rhombohedral In4Ir2Mn (R-3m)
functional: HSE12s
remark: not the ground state
calculated energy gap: 0.00 eV

orthorhombic CuAgNiCo (Pmm2), uniaxial strain ε = -1% along [001]
functional: MACE-MPA-0 (machine-learned potential)
cell volume per atom: 13.1 A^3/atom

orthorhombic Co2USi2 (Fmmm), (001) in-plane biaxial strain of +3%
functional: HSE
total magnetic moment per atom: 0.30 μB per atom

cubic SnPb7S8 (Fm-3m)
functional: SOGGA
polycrystalline P-wave velocity: 3.723 km s⁻¹
isotropic aggregate VS: 2.074 km s⁻¹
Debye temperature ΘD from the average sound velocity: 234.9 K

rhombohedral Fe9Hf2Sc (R-3m), -4.5% strain along [0001], no Poisson relaxation
functional: r²SCAN
density of states within about 0.4 eV of the Fermi energy: 0.610 states/eV per atom
degree of spin polarisation around EF: 2.07 %
maximum local spin moment: 2.376 Bohr magnetons

monoclinic Pb3STeSe (C2/m)
functional: r2SCAN+rVV10
remark: doubtful
direction-averaged hole mass mh (harmonic mean): 0.134 m0

monoclinic ZrHfMg2N4 (P2/m)
functional: PET-MAD-S 1.6 (machine-learned potential)
GH: 136.2 GPa
polycrystalline Young's modulus (Hill): 327.8 GPa
Poisson's ratio from the Hill-averaged bulk and shear moduli: 0.203
polycrystalline P-wave velocity: 7.300 km s⁻¹
isotropic aggregate VS: 4.454 km s⁻¹
Debye temperature ΘD from the average sound velocity: 652.3 K

Zr3SSe3Te2 (P3m1), +2.4% biaxial strain in the (0001) plane
functional: MS-B86bl
density of states within about 0.2 eV of the Fermi energy: 0.148 states/eV per atom

tetragonal SnTiBa2O6 (P4/mmm), same cell size and shape as Ba2ZrSnO6
functional: GGA-PBEsol
elastic stiffness c33: 211.9 GPa
elastic stiffness c44: 92.33 GPa
Poisson's ratio from the Hill-averaged bulk and shear moduli: 0.204
polycrystalline P-wave velocity: 5.985 km s⁻¹
isotropic aggregate VS: 3.650 km s⁻¹
Debye temperature ΘD from the average sound velocity: 494.1 K

BaHgAsF (P4/nmm), at 4.5 GPa
functional: PET-MAD-S 1.6 (machine-learned potential)
cell volume per atom: 21.5 A^3/atom

PdAuAl2 (C2/m)
functional: PET-MAD-S 1.6 (machine-learned potential)
GH: 43.82 GPa
polycrystalline Young's modulus (Hill): 115.9 GPa
ΔE relative to P-3m1: -123.5 meV atom⁻¹
Poisson's ratio from the Hill-averaged bulk and shear moduli: 0.322
polycrystalline P-wave velocity: 4.251 km s⁻¹
isotropic aggregate VS: 2.178 km s⁻¹

tetragonal tellurium trioxide (TeO3) (P-421c)
functional: r²SCAN
calculated minimum direct energy gap: 0.738 eV

InAl5As3P3 (P3m1), at 3 GPa
functional: r2SCAN50
cell volume per atom: 21.2 A^3/atom

ScCuOS (R-3m)
functional: SevenNet-0 (machine-learned potential)
frequency of the lowest Γ-point optical mode (negative values denote imaginary frequencies): 93.03 cm⁻¹

In (I4/mmm)
functional: SCAN
cell volume per atom: 26.1 A^3/atom
experiment: volume 26.14 Å³/atom (diffraction)

tetragonal TaNiF6 (P4/mmm), ordering with P4/mmm symmetry, 67% of pairs unlike
functional: LDA
density of states within about 0.4 eV of the Fermi energy: 0.609 states/eV per atom
degree of spin polarisation around EF: -52.21 %
maximum local spin moment: 1.410 Bohr magnetons